Simulation summary

## LiCuTi4S8 in F-43m, +2% uniaxial strain along [111]
DFT-r2SCAN results
remark: doubtful
density of states N(E) averaged over approximately E_F ± 0.4 eV: 0.480 states/eV per atom

## TiCo6Ge6 in P6/mmm, -3.6% biaxial strain in the (11-20) plane
DFT-r2SCAN results
density of states N(E) averaged over approximately E_F ± 0.4 eV: 0.588 states/eV per atom

## AgMn3Fe2O8 in R3m, at 3 GPa
DFT-PBE results
density of states N(E) averaged over approximately E_F ± 0.4 eV: 0.561 states/eV per atom
electron spin polarization in an energy window around E_F: -86.61 %
largest single-site spin moment (m_max): 3.798 μ_B

## WCo2Al in Fm-3m, spins alternating (001) planes
DFT-PBEsol results
density of states N(E) averaged over approximately E_F ± 0.4 eV: 0.877 states/eV per atom
largest single-site spin moment (m_max): 0.719 μ_B
energy difference ΔE relative to the calculation started from ferromagnetic (FM) order: 3.53 meV per Co atom

## Pt3In7 in Im-3m
DFT-PBEsol results
remark: doubtful
density of states N(E) averaged over approximately E_F ± 0.4 eV: 0.278 states/eV per atom

## Cu3In5Sn3Sb in Amm2, -0.8% uniaxial strain along [010]
DFT-PBEsol results
density of states N(E) averaged over approximately E_F ± 0.4 eV: 0.405 states/eV per atom
strain-induced change in total energy: 0.137 meV atom⁻¹
uniaxial stress σ (positive in tension): -0.205 GPa

## Hf3SiNb2N6 in P-3m1, +1.5% uniaxial strain along [11-20], other dimensions held
DFT-PBEsol results
density of states N(E) averaged over approximately E_F ± 0.4 eV: 0.338 states/eV per atom
strain-induced change in total energy: 2.833 meV atom⁻¹
uniaxial stress σ (positive in tension): 5.678 GPa

## β-Fe2PO5, +1.6% uniaxial strain along [001]
DFT-r2SCAN results
density of states N(E) averaged over approximately E_F ± 0.4 eV: 0.131 states/eV per atom
largest single-site spin moment (m_max): 3.898 μ_B
strain-induced change in total energy: 1.264 meV atom⁻¹
uniaxial stress σ (positive in tension): 2.523 GPa
observed: unstrained Fe2PO5 (Pnma): ordered moment = 4.22 μB (for Fe, the larger of two iron sites, at 12.1 K)

## Ba4Bi3 in I-43d, +1.5% biaxial strain in the (111) plane
DFT-r2SCAN results
remark: doubtful
density of states N(E) averaged over approximately E_F ± 0.4 eV: 0.632 states/eV per atom

## Mo3ReS8 in Pmm2
PBE+D3(BJ) results
density of states N(E) averaged over approximately E_F ± 0.4 eV: 0.242 states/eV per atom

## Mo3ReS4Se4 in P3m1, at 2 GPa
DFT (LDA) results
density of states N(E) averaged over approximately E_F ± 0.4 eV: 0.241 states/eV per atom
largest single-site spin moment (m_max): 0.001 μ_B

## TaNBr in P3m1
DFT-PBEsol results
density of states N(E) averaged over approximately E_F ± 0.4 eV: 0.422 states/eV per atom

## WRe3O12 in Pmm2
AM05+U results
remark: doubtful
density of states N(E) averaged over approximately E_F ± 0.4 eV: 0.358 states/eV per atom

## Ruddlesden–Popper Sr3V2O7 in I4/mmm, +2% uniaxial strain along [001]
DFT-PBEsol results
density of states N(E) averaged over approximately E_F ± 0.4 eV: 0.302 states/eV per atom
strain-induced change in total energy: 3.041 meV atom⁻¹
uniaxial stress σ (positive in tension): 4.280 GPa

## In3Cu5O4 in C2/m, at 5 GPa
DFT-PBE results
density of states N(E) averaged over approximately E_F ± 0.4 eV: 0.144 states/eV per atom

## CuSnO2 in Pmm2
rev-vdW-DF2 results
density of states N(E) averaged over approximately E_F ± 0.4 eV: 0.378 states/eV per atom
electron spin polarization in an energy window around E_F: 1.84 %
largest single-site spin moment (m_max): 0.390 μ_B

## Pd3As in I-4
DFT-PBEsol results
density of states N(E) averaged over approximately E_F ± 0.4 eV: 0.427 states/eV per atom

## VPt2Si3 in Pmc21
DFT-PBEsol results
density of states N(E) averaged over approximately E_F ± 0.4 eV: 0.352 states/eV per atom

## TiCrN2 in P-3m1
DFT-PBE results
density of states N(E) averaged over approximately E_F ± 0.4 eV: 0.529 states/eV per atom
electron spin polarization in an energy window around E_F: 30.00 %
largest single-site spin moment (m_max): 2.431 μ_B

## CoAgNi in P3m1, -2.25% uniaxial strain along [0001]
DFT-r2SCAN results
remark: doubtful
density of states N(E) averaged over approximately E_F ± 0.4 eV: 0.929 states/eV per atom
largest single-site spin moment (m_max): 1.960 μ_B

## cubic MnTi2O4
DFT (LDA) results
density of states N(E) averaged over approximately E_F ± 0.4 eV: 0.579 states/eV per atom
electron spin polarization in an energy window around E_F: -30.81 %
largest single-site spin moment (m_max): 4.144 μ_B

## Ta2W2S7Se in P3m1
DFT-PBE results
density of states N(E) averaged over approximately E_F ± 0.4 eV: 0.323 states/eV per atom

## W3AlC2 in P63/mmc, +2.25% biaxial strain in the (0001) plane
DFT-PBEsol results
density of states N(E) averaged over approximately E_F ± 0.4 eV: 0.622 states/eV per atom
strain-induced change in total energy: 16.32 meV atom⁻¹
average of the two in-plane principal stresses (tension taken as positive): 9.271 GPa

## Ti3V2Ge3 in P63/mcm, +1.6% uniaxial strain along [0001]
PBE+D2 results
density of states N(E) averaged over approximately E_F ± 0.4 eV: 0.764 states/eV per atom

## InAgO in Cmme
DFT-PBEsol results
density of states N(E) averaged over approximately E_F ± 0.4 eV: 0.148 states/eV per atom

## CoPtSi4 in I41/amd, on the lattice of CoNiSi4
DFT-PBE results
density of states N(E) averaged over approximately E_F ± 0.4 eV: 0.187 states/eV per atom

## Ru4Pt2NiAl7 in P4mm, -0.8% uniaxial strain along [110]
WC results
density of states N(E) averaged over approximately E_F ± 0.4 eV: 0.447 states/eV per atom

## Fe in I4/mmm, +0.8% uniaxial strain along [100]
DFT-PBEsol results
density of states N(E) averaged over approximately E_F ± 0.4 eV: 1.345 states/eV per atom
largest single-site spin moment (m_max): 1.569 μ_B
observed: unstrained Fe (fcc, Fm-3m): ordered moment = 0.7 μB (for Fe, metastable fcc phase)

## W2TiRuO8 in P2/m
DFT-PBEsol results
density of states N(E) averaged over approximately E_F ± 0.4 eV: 0.437 states/eV per atom

## HfTi3AlN3 in P-6m2
LAK results
density of states N(E) averaged over approximately E_F ± 0.4 eV: 0.277 states/eV per atom

## RuCo2NiSi8 in R3m
AM05 results
density of states N(E) averaged over approximately E_F ± 0.4 eV: 0.322 states/eV per atom

## MgNi2P in Pnma, -0.5% uniaxial strain along [001]
DFT-PBE results
density of states N(E) averaged over approximately E_F ± 0.4 eV: 0.388 states/eV per atom